First-principles data

We ran PBEsol on a two-dimensional crystal of ZrHfO3Te (remark: doubtful) and found that its VBM depth below vacuum is 5.19 eV.
We ran PBE on the (111) surface of diamond-cubic germanium (Fd-3m, No. 227) (16.6 Å film, hydrogen-capped) and found that its VBM depth below vacuum is 4.43 eV.
We ran HSE06@PBE on the (110) surface of tetragonal silver gallium disulfide (6.0 Å film) and found that its VBM depth below vacuum is 6.79 eV.
When the (010) surface of monoclinic zirconium(IV) oxide (P2_1/c, No. 14) (10.5 Å film) is calculated with PBE, the VBM depth below vacuum is 3.65 eV.
When the (100) surface of tetragonal SnGeO4 (P-42_1m, No. 113) (9.2 Å film) is calculated with PBEsol, the VBM depth below vacuum is 8.03 eV.
When the (100) surface of monoclinic Ge2Si (C2/m, No. 12) (12.0 Å film, hydrogen-capped) is calculated with HSE06@PBE, the VBM depth below vacuum is 4.73 eV.
We ran PBE0@PBE on the (001) surface of β-TaNO (P21/c) (10.2 Å film) and found that its VBM depth below vacuum is 8.03 eV.
We ran PBE on the (001) surface of HfZrO4 (P21/c) (5.4 Å film) and found that its VBM depth below vacuum is 6.72 eV.
When a two-dimensional crystal of gamma-indium(II) selenide (R3m, No. 160) (3 layers) is calculated with r2SCAN+D3(BJ), the VBM depth below vacuum is 5.75 eV.
We ran PBE+D3(BJ) on a two-dimensional crystal of rhombohedral Ti2N2ClBr (R3m, No. 160) (1 layer) (remark: doubtful) and found that its VBM depth below vacuum is 6.02 eV.
When the (11-20) surface of trigonal AlGaPSb (P3m1, No. 156) (12.3 Å film) is calculated with PBEsol+D3(BJ), the VBM depth below vacuum is 4.76 eV.
We ran LDA on the (11-20) surface of Al5PAs3Sb (R3m) (6.1 Å film) and found that its VBM depth below vacuum is 5.23 eV.
When a two-dimensional crystal of rhombohedral HfSnO3 (R-3, No. 148) (2 layers) is calculated with r2SCAN+rVV10, the VBM depth below vacuum is 5.25 eV.
When the (11-20) surface of LaY4N5 (R-3m) (7.0 Å film) is calculated with HSE06+D3(BJ)-ATM, the VBM depth below vacuum is 3.11 eV.
When the (11-20) surface of trigonal YLa3O6 (P3m1, No. 156) (7.7 Å film) is calculated with PBE, the VBM depth below vacuum is 3.99 eV.
We ran PBEsol on the (11-20) surface of SnSi3 (P3m1) (6.0 Å film, hydrogen-capped) and found that its VBM depth below vacuum is 5.11 eV.
When a sheet of Hf4TiSe10 (C2/m) (2 layers) is calculated with LDA, the VBM depth below vacuum is 5.66 eV.
We ran PBEsol on a two-dimensional crystal of PdPtSe2S2 (remark: doubtful) and found that its VBM depth below vacuum is 5.71 eV.
We ran LDA on the (11-20) surface of trigonal Al2AsSb (P3m1, No. 156) (8.4 Å film) and found that its VBM depth below vacuum is 5.35 eV.
When a sheet of ZnBi2Se4 (R-3m) (2 layers) is calculated with LDA+U, the VBM depth below vacuum is 5.50 eV.
When the (001) surface of TlI (Fm-3m) (10.7 Å film) is calculated with HSE06, the VBM depth below vacuum is 5.89 eV. Measurements on TlI (Cmcm) find an ionisation energy of 5.6 eV (photoelectric emission).
When the (11-20) surface of Mg2CdZnO4 (P3m1) (5.0 Å film) is calculated with PBEsol, the VBM depth below vacuum is 5.67 eV.
When the (110) surface of chalcopyrite-type zinc tin antimonide (8.9 Å film) is calculated with HSEsol, the VBM depth below vacuum is 4.94 eV.
We ran LDA on a two-dimensional crystal of α-stannous selenide (2 layers) and found that its VBM depth below vacuum is 4.61 eV. Experimentally, SnSe (orthorhombic (GeS-type, Pnma)) has an ionisation energy of 4.92 eV ((100) face, XPS secondary cut-off).
When a two-dimensional crystal of rhombohedral Mg2SiSe6S (R3, No. 146) (1 layer) is calculated with LDA (remark: doubtful), the VBM depth below vacuum is 5.93 eV.
When the (010) surface of orthorhombic Zn2Mg3O5 (Immm, No. 71) (8.6 Å film) is calculated with HSE06, the VBM depth below vacuum is 6.08 eV.
We ran HSE06+D3(BJ) on the (110) surface of zincblende tin monocarbide (F-43m, No. 216) (7.1 Å film, hydrogen-capped) and found that its VBM depth below vacuum is 5.08 eV.
When the (11-20) surface of LiNbO3-type lithium metatantalate (7.7 Å film) is calculated with PBEsol, the VBM depth below vacuum is 7.02 eV.
We ran HSE06 on a sheet of SnSSe (Pmn21) (2 layers) and found that its VBM depth below vacuum is 6.66 eV.
We ran r2SCAN on a two-dimensional crystal of chromic iodide and found that its VBM depth below vacuum is 6.18 eV.
When the (001) surface of rutile hafnium(IV) oxide (9.6 Å film) is calculated with HSE06@PBE, the VBM depth below vacuum is 7.25 eV.
We ran PBE+D3(BJ) on a two-dimensional crystal of rhombohedral moly disulfide (1 layer) and found that its VBM depth below vacuum is 5.92 eV. Experiment gives MoS2 (2H monolayer, P63/mmc) an ionisation energy of 6.02 eV (monolayer, UPS).